{"formula": "PdIrCo4Pt2", "sg": "P2/m", "xc": "WC", "density of states N(E) averaged over approximately E_F ± 0.2 eV [states/eV per atom]": 1.124, "spin polarization around the Fermi energy [%]": -49.40, "highest spin magnetic moment among all atomic sites [μB]": 1.896}
{"formula": "SrAg2Si2", "sg": "I4/mmm", "case": "-1% (001) biaxial strain", "xc": "PET-OMAD-S (machine-learned potential)", "remark": "without LO-TO splitting", "highest optical phonon frequency at Γ [cm^-1]": 409}
{"formula": "SiC4", "sg": "R3m", "case": "+2% biaxial strain in the (0001) plane", "xc": "MEAM (force field)", "volume per atom [Å³ per atom]": 7}
{"formula": "InSbSe3", "case": "sheet, on the lattice of BiSbSe3", "xc": "HSEsol", "theoretical bandgap [eV]": 1.1}
{"formula": "LaScO3", "sg": "P3m1", "xc": "PBE", "volume per atom [Å³ per atom]": 14, "lab value": "LaScO3 (Pnma): volume = 13.31 Å³/atom (diffraction)"}
{"formula": "CuAu-I ordered Ga0.5In0.5As", "sg": "P-4m2", "case": "+1% (001) biaxial strain", "xc": "PBEsol", "lowest Γ-point phonon frequency excluding acoustic modes (imaginary reported as negative) [cm^-1]": 57.43}
{"formula": "AgAl", "sg": "R-3m", "case": "CuPt-type input structure", "xc": "PW91", "remark": "doubtful: it includes the strain energy of another functional's geometry", "ΔE (vs. Cmmm phase) [meV atom⁻¹]": -49.09}
{"formula": "HfSi3C2Ge2", "sg": "Cm", "xc": "PET-MAD-S 1.6 (machine-learned potential)", "ΔH_f [eV atom⁻¹]": 0.0}
{"formula": "ordered Zr0.2Ti0.8N", "sg": "Immm", "case": "pressure: 6 GPa", "xc": "r2SCAN+rVV10", "density of states N(E) averaged over approximately E_F ± 0.2 eV [states/eV per atom]": 0.376}
{"formula": "Pd3Nb2S8", "sg": "Pbam", "xc": "r2SCAN+rVV10", "theoretical bandgap [eV]": 0.8}
{"formula": "rhombohedral graphite (C)", "sg": "R-3m", "case": "started as C2/m", "xc": "LDA", "Hill-averaged shear modulus G_H [GPa]": 123.8, "E_Hill [GPa]": 300.1, "elastic constant C11 [GPa]": 1138, "elastic constant C12 [GPa]": 224.7, "elastic constant C13 [GPa]": -3.28, "elastic constant C33 [GPa]": 43.74, "lab value": "C (diamond, Fd-3m): shear modulus = 534.3 GPa (Brillouin scattering), Young's modulus = 1000 GPa (298 K)"}
{"formula": "Pt3Hg", "sg": "Pm-3m", "case": "+1.6% (111) biaxial strain", "xc": "PET-OMAD-S (machine-learned potential)", "volume per atom [Å³ per atom]": 16}
{"formula": "Ba2SnZrO6", "sg": "P4/mmm", "xc": "SevenNet-l3i5 (machine-learned potential)", "bulk modulus K [GPa]": 147}
{"formula": "In2GeSiO7", "sg": "Cm", "case": "+2.4% biaxial strain in the (001) plane", "xc": "PBE+D3", "average electron effective mass [m0]": 0.28}
{"formula": "PdNiGe2", "sg": "P2_1/m", "case": "ε = -2.25% along [010], all other strain components zero", "xc": "LAK", "theoretical bandgap [eV]": 0.0}
{"formula": "ordered Sn0.25Si0.25Ge0.5", "sg": "P3m1", "xc": "optB86b-vdW", "remark": "doubtful: it includes the strain energy of another functional's geometry", "ΔH_f [eV atom⁻¹]": 0.1}